Computed values

Formula; Symmetry; System; measured; Theory; Volume [Å³/atom]
GeSi3C3Sn; P3m1, no. 156; biaxial ε_∥ = +2.4%, (11-20) plane; -; DFT-LDA; 14.0
roquesite (copper indium sulfide); -; biaxial ε_∥ = +2%, (001) plane; unstrained CuInS2 (I-42d): volume 21.04 Å³/atom (diffraction); PET-MAD-S 1.6 (machine-learned potential); 21.4
InGa6AlN8; P-42m; +1.2% biaxial strain in the (001) plane; -; GFN1-xTB (tight binding); 13.5
MgCd2ZnTe4; I-4, no. 82; biaxial ε_∥ = -0.5%, (001) plane; -; DFT (PBE); 33.9